Crystal  Space group  Case  Theory  Remark  Result  experiment
HfZrN2(10-10) slab  R-3m  4.6 Å slab  GGA-PBEsol  -  E_surf 2.89 J/m2  -
hafnium carbide (HfC)  I4/mmm  neutral carbon monovacancy, (001) biaxial strain ε = -0.8%, 32-atom cell, C-rich limit  MACE-MPA-0 (machine-learned potential)  -  defect formation energy 1.48 eV  -
Bi3Se4  R-3m  ultrathin sheet, 1L  PBE+D3(BJ)  -  workfunction 4.52 eV  -
PdNiAuAg  Cm  -  EAM (force field)  -  isotropic shear modulus μ (Hill approximation) 39.89 GPa; Young's modulus (Voigt–Reuss–Hill average) 110.3 GPa; Voigt-Reuss-Hill Poisson ratio ν_VRH 0.382  -
Nd2AlGaO6  R-3  -  GGA-PBEsol  -  atomic volume 10.9 Å³ per atom  -
Bi2Sb2SeTe5  Pm  ultrathin sheet, 1L  HSE  doubtful  electron affinity χ 4.33 eV  -
GeSiN2O(010) slab  Cm  7.5 Å slab  GGA-PBE  -  E_surf 1.80 J/m2  -
rutile-type silica(110) slab  -  14.8 Å slab  PBE+D3(BJ)  -  calculated smallest valence-to-conduction band gap at the same k-point 3.951 eV  bulk SiO2 (P42/mnm): optical gap 8.75 eV (single crystal, 290 K, optical absorption threshold)
Ge2Si  C2/m  -  GGA-PBEsol  -  lattice parameter along the a axis 17.24 Å; unit-cell edge length b 3.961 Å; lattice constant c 7.921 Å  -
InGa2Al3N6  Pm  -  LDA  -  calculated largest spacing between adjacent energy levels near the Fermi level 1.930 eV; calculated E_LUMO − E_HOMO 1.930 eV  -
PbSnSe2Te  R3m  -  r2SCAN+rVV10+SOC  doubtful: it includes the strain energy of another functional's geometry  formation energy -0.29 eV/atom  -
geikielite (magnesium titanate)  -  (0001) slab, 9.2 Å slab  HSEsol  -  ionisation energy 6.83 eV  -